| formula | space group | case | method | volume [Å3/atom] | observed |
|---|---|---|---|---|---|
| Cu2ZnSnSe2S2 | C2, monoclinic | - | r²SCAN | 21.4 | - |
| Na2Ni7O14 | P-1 | - | r²SCANh | 11.5 | - |
| ScInS3 | Cmc21, orthorhombic | - | HSE06+D3 | 22.3 | - |
| AlSiCN | P3m1, trigonal | - | r²SCAN+rVV10 | 10.3 | - |
| Ca2Pt2Al | C2/c, monoclinic | - | r²SCAN | 21.3 | - |
| dicobalt silicide (Co2Si) | Pnma, orthorhombic | - | GGA-PBEsol | 10.2 | volume = 10.89 Å³/atom (diffraction) |
| LaO(O2) | Cmcm, orthorhombic | - | r²SCAN | 13.5 | - |
| RbZn11 | I41/amd, tetragonal | - | r²SCAN | 16.5 | - |
| In17ReSe27 | P1 | - | r²SCAN+rVV10 | 26.2 | - |
| RaSr7Nb16O32 | Cm, monoclinic | - | r²SCANh | 13.5 | - |
| CoGa6Ge2 | P-62m, hexagonal | - | r²SCAN | 16.6 | - |
| ordered Mg0.2Zn0.8Se | P3m1, trigonal | - | r²SCAN | 23.4 | - |
| Li2Cd2O3 | C2/m | - | r²SCAN | 11.8 | - |
| V36Rh17C18Sb | P-6m2, hexagonal | - | r²SCAN | 11.4 | - |
| sodium tellurite (Na2TeO3) | P21/c, monoclinic | - | HSE | 14.7 | volume = 14.67 Å³/atom (diffraction) |
| MgBe2Se3 | Cmc21, orthorhombic | - | HSE | 19.8 | - |
| Sr3CdS4 | P-43m, cubic | - | r²SCAN | 33.7 | - |
| ScV2O6 | Cm, monoclinic | - | r²SCAN+U | 11.2 | - |
| Co6Pd5 | P-1, triclinic | no spin | r²SCAN | 12.3 | - |
| Ba2AuScO4 | P4/mmm, tetragonal | - | r²SCAN | 17.7 | - |
| Mg15Sn16GeP32 | I-4, tetragonal | - | r²SCANh | 25.0 | - |
| CdGeSbP | Cc, monoclinic | - | r²SCAN+rVV10 | 26.3 | - |
| Cu3Au2 | I4/mmm, tetragonal | - | r²SCAN | 13.9 | - |
| Sc2NbAlB8 | P6/mmm | - | r²SCAN | 9.3 | - |
| Bi3TeO7 | C2221 | - | r²SCAN | 15.3 | - |
| Ba2Ca(BO3)2 | C2/m | - | r²SCAN | 13.8 | volume = 13.76 Å³/atom (diffraction) |
| Na2Ti2Sb2O | I4/mmm, tetragonal | no spin | r²SCAN+rVV10 | 20.1 | Na2Ti2Sb2O (I4/mmm): volume = 20.40 Å³/atom (diffraction) |
| Sr2La8ZrSi5O26 | P1, triclinic | - | r²SCAN | 14.5 | - |
| Ba2Zn3As2O2 | I4/mmm, tetragonal | - | HSE | 19.3 | - |
| Ba3Hf2O7 | I4/mmm, tetragonal | - | r²SCAN+rVV10 | 15.7 | - |
| CrTe5 | P2/m, monoclinic | - | r²SCAN | 30.1 | - |
| MnO2 | I4/m | - | r²SCAN+U | 11.3 | volume = 11.43 Å³/atom (diffraction) |